First-principles data

Within r²SCAN+U, Sr₂FeF₆ in No. 14 (remark: without LO-TO splitting) is found to have a highest zone-center phonon frequency of 460 cm-1.
Within DFT-r2SCAN, K₃Sn(HF₂)F₆ in No. 15 (remark: has imaginary modes; without LO-TO splitting) is found to have a highest zone-center phonon frequency of 1551 cm-1.
Within DFT-r2SCAN, CrB-type YSi (remark: without LO-TO splitting) is found to have a highest zone-center phonon frequency of 339 cm-1.
Within DFT-r2SCAN, Sr₂LuNbO₆ double perovskite (remark: without LO-TO splitting) is found to have a highest zone-center phonon frequency of 792 cm-1.
Within DFT-r2SCAN, TaNbO₂N₂ in No. 12 (remark: without LO-TO splitting) is found to have a highest zone-center phonon frequency of 953 cm-1.
Within DFT-r2SCAN, K₆CdO₄ in No. 186 (remark: without LO-TO splitting) is found to have a highest zone-center phonon frequency of 446 cm-1.
Cu₂ZnSiTe₃S in No. 8 was studied in DFT-r2SCAN (remark: without LO-TO splitting), where its highest zone-center phonon frequency equals 420 cm-1.
AgOCN in P21/m was studied in r²SCAN+rVV10 (remark: without LO-TO splitting), where its highest zone-center phonon frequency equals 2237 cm-1. In the lab, AgOCN (P21/m) shows a highest zone-centre phonon of 2152 cm⁻¹ (powder, FT-IR absorption).